[PBEsol+DMFT at 600 K] orthorhombic Cl1 Co2 I1 Se2 in Pmm2: minimum of the magnetic-ion character at the VBM and at the CBM (DMFT, 0 if gapless or if the gap is set by a wide band) = 0.0 %
[DFT (r2SCAN)] cubic In1 Ir2 Sc1 in Fm-3m: K0 = 194 GPa
[DFT (r2SCAN)] matlockite (PbClF) in P4/nmm: cell volume per atom = 20.5 Å3/atom; vs measured: volume 20.40 Å³/atom (diffraction)
[DFT (r2SCAN)] monoclinic Ba1 O5 Zr2 in C2/m: cell volume per atom = 15.2 Å3/atom